DFT results

formula & symmetry & case & expt. & method & remark & result \\
\hline
rock-salt AlSb & Fm-3m & - & - & GGA-PBE & - & density of states N(E) averaged over approximately E_F ± 0.2 eV 0.588 states/eV per atom; average v_F 8.799 10⁵ m/s \\
cubic zinc germanide Zn₂Ge & Fm-3m, no. 225 & - & - & LDA & without LO-TO splitting & maximum zone-center phonon frequency (no LO-TO splitting) 171 cm⁻¹ \\
monoclinic gold indium gallium oxide Au₂InGaO₄ & C2/m, no. 12 & uniaxially strained by -2% along [001] & - & rVV10+SOC & - & density of states N(E) averaged over approximately E_F ± 0.2 eV 0.145 states/eV per atom \\
alpha-quartz SiO₂ & - & -0.8% (0001) biaxial strain & unstrained SiO2 (α-quartz, P3121): electronic permittivity = 2.4 & GGA-PBE & - & lowest ω_opt(Γ) (< 0 if imaginary) 113.7 cm⁻¹; average high-frequency dielectric constant 2.437 \\
monoclinic PtGe₃Se₂Te₂ & C2/m, no. 12 & - & - & GGA-PBE & doubtful: it includes the strain energy of another functional's geometry & ΔH_f -0.1 eV/atom \\
trigonal ordered Ga₀.₁₂₅Al₀.₈₇₅N & P3m1, no. 156 & - & - & HSE06@PBE & - & calculated direct gap E_g,dir 4.696 eV \\
B1 ScN & - & - & density = 4.21 g/cm³ (B1) & r²SCAN & doubtful & mass density 4.275 g/cm3 \\
Mn2FePd3 & Cmmm & +3.6% shear strain between [100] and [001] & - & LDA & - & density of states N(E) averaged over approximately E_F ± 0.2 eV 1.090 states/eV per atom; spin polarisation near the Fermi level -20.68 %; largest on-site spin moment 3.251 Bohr magnetons; strain energy E_s 5.845 meV per atom; shear component of the stress tensor 3.925 GPa \\
CoNi3Si8 & R-3m & -0.5% biaxial strain in the (0001) plane & - & GGA-PBE & - & perpendicular strain ε_⊥ along the (0001) normal 0.335 % \\
tetragonal niobium phosphide NbP & I4₁md, no. 109 & uniaxially strained by +1.5% along [001] & unstrained NbP (non-centrosymmetric body-centred tetragonal (NbAs type), I41md): highest zone-centre phonon = 389.2 cm⁻¹ (single crystal, 300 K, polarized micro-Raman) & PET-MAD-S 1.6 (machine-learned potential) & without LO-TO splitting & maximum zone-center phonon frequency (no LO-TO splitting) 357 cm⁻¹ \\
Mn4Ir3RhSi4 & Pm & - & - & LAK & - & density of states N(E) averaged over approximately E_F ± 0.4 eV 0.276 states/eV per atom; spin polarisation near the Fermi level -3.19 %; largest on-site spin moment 3.841 Bohr magnetons \\
Si2GeO6 & C2 & -3% biaxial strain in the (001) plane, other dimensions held & - & GGA-PBEsol & - & calculated direct gap E_g,dir 4.711 eV \\
SnMgO2 & P21/m & -1.5% biaxial strain in the (001) plane & - & PBE+D3(BJ) & - & electron effective mass 0.61 m_e \\
orthorhombic titanium silicide TiSi & Cmmm, no. 65 & -1.5% (001) biaxial strain & unstrained TiSi (Pnma): density = 4.21 g/cm³ (X-ray) & LDA & - & a-axis lattice constant 3.533 Å; length of lattice vector b 4.026 Å; c 3.815 Å; mass density 4.648 g/cm3; ⟨d_NN⟩ 2.600 Å; shortest Si–neighbor distance in the first coordination shell 2.600 Å \\
B2 CoFe & - & - & bulk modulus = 188 GPa (300 K) & EAM (force field) & - & K_0 188 GPa \\
rhombohedral ordered RuSn₀.₇₅Si₀.₂₅ & R3, no. 146 & - & - & GGA-PBE & - & ΔH_f -0.1 eV/atom \\
tetragonal PbO & - & - & - & LDA & doubtful & m_h* (harmonic average over directions) 0.417 m_e \\
In2AlP3 & Imm2 & - & - & GGA-PBE & - & calculated E_g 1.3 eV \\
trigonal InBSb₂ & P3m1, no. 156 & +1.6% (11-20) biaxial strain & - & MACE-MPA-0 (machine-learned potential) & - & strain energy E_s 3.413 meV per atom; average in-plane stress (tensile positive) 1.259 GPa \\
orthorhombic hafnium tungsten titanium oxide HfWTi₂O₈ & C222, no. 21 & +2% (001) biaxial strain & - & GGA-PBEsol & - & a-axis lattice constant 5.629 Å; length of lattice vector b 9.937 Å; c 5.378 Å; mass density 6.470 g/cm3; ⟨d_NN⟩ 1.967 Å; shortest Ti–neighbor distance in the first coordination shell 1.957 Å \\
In2AlNAs2 & P3m1 & at 4.5 GPa & - & r²SCAN+rVV10 & - & atomic volume 21 Å^3/atom \\
trigonal ordered Cd₀.₈₇₅Zn₀.₁₂₅Se & P3m1, no. 156 & - & - & PET-OMat-S (machine-learned potential) & - & VRH shear modulus G 15.85 GPa; Young's modulus (Voigt–Reuss–Hill average) 42.61 GPa; stiffness matrix element C11 66.31 GPa; stiffness matrix element C12 37.03 GPa; stiffness matrix element C13 31.23 GPa; stiffness matrix element C33 78.11 GPa \\
KI & Fm-3m & - & volume = 43.78 Å³/atom (diffraction) & GGA-PBEsol & - & atomic volume 43 Å^3/atom \\
GaAlP2 & P-4m2 & - & - & PET-OMat-S (machine-learned potential) & - & ΔH_f -0.5 eV/atom \\